Compound, Space group, Case, Method, Result, experiment
Nb₂SnC MAX phase, -, -, DFT-PBE, orientation-averaged shear modulus G 81.4 GPa; polycrystalline Young's modulus E 209 GPa; aggregate Poisson's ratio 0.285; second-order elastic constant C11 258 GPa; second-order elastic constant C12 98.3 GPa; second-order elastic constant C13 123 GPa, Young's modulus = 216 GPa
filled skutterudite PrFe₄P₁₂, -, -, revPBE+D3, volume 13 A^3/atom, volume = 14.03 Å³/atom (diffraction)
CsCdInTe3, C2/c, -, revPBE, volume 45 A^3/atom, "volume = 39.58 Å³/atom (293 K, diffraction)"
Ba₅In₄Te₄S₇, "Imm2, no. 44", -, optB86b-vdW, volume 31 A^3/atom, "volume = 31.43 Å³/atom (293 K, diffraction)"
BaCuB₂O₅, "C2, no. 5", -, RPBE, volume 14 A^3/atom, volume = 13.04 Å³/atom (diffraction)
α-Zr, P63/mmc, -, r2SCAN+D4, orientation-averaged shear modulus G 41.2 GPa; polycrystalline Young's modulus E 108 GPa; aggregate Poisson's ratio 0.312; second-order elastic constant C11 155 GPa; second-order elastic constant C12 63.7 GPa; second-order elastic constant C13 64.0 GPa, "shear modulus = 36 GPa (α (hcp)), Young's modulus = 96.5 GPa (tempered at 650 F), Poisson's ratio = 0.35 (298 K, grade 702, commercial purity), C11 = 143 GPa (hexagonal, single crystal, 298 K), C12 = 72.8 GPa (hcp, single crystal, 298 K), C13 = 65.3 GPa (single crystal, ultrasonic)"
gillespite (BaFeSi₄O₁₀), -, -, r2SCAN+D4, volume 14 A^3/atom, volume = 14.19 Å³/atom (diffraction)
Na₂CdGe₂S₆, "Cc, no. 9", -, vdW-DF2, volume 26 A^3/atom, "volume = 23.99 Å³/atom (296 K, diffraction)"
LiNbO3-type LiTaO₃, -, on the r2SCAN structure, GLLB-SC, calculated minimum vertical gap between the valence and conduction bands 6.52 eV, smallest direct gap = 4.9 eV (298 K)
cubic Laves phase PrPt₂, -, -, vdW-DF3-opt2, lattice parameter along the a axis 7.776 Å, a = 7.709 Å
rock-salt LaP, Fm-3m, -, PBE0, lattice parameter along the a axis 6.055 Å, a = 6.02 Å (cubic)
LuMnO₃, "P6₃cm, no. 185", -, PBE0, orientation-averaged shear modulus G 83.6 GPa; polycrystalline Young's modulus E 217 GPa; aggregate Poisson's ratio 0.296; second-order elastic constant C11 244 GPa; second-order elastic constant C12 122 GPa; second-order elastic constant C13 132 GPa, -
PdH, Fm-3m, -, AM05, bulk modulus K 204 GPa, "bulk modulus = 130 GPa (298 K, DAC XRD compression)"
zincblende ZnS, "F4̄3m, no. 216", -, PBE0, νTO(Γ) 272 cm^-1, zone-centre TO phonon = 279 cm⁻¹ (zincblende)
rocksalt ThS, -, -, r2SCAN+rVV10, lattice parameter along the a axis 5.705 Å, a = 5.682 Å (face-centred cubic)
beta-Ga₂O₃, -, on the r2SCAN structure, r2SCAN with independent particles and r2SCAN's gap, ε_inf 3.74, electronic permittivity = 3.6 (β)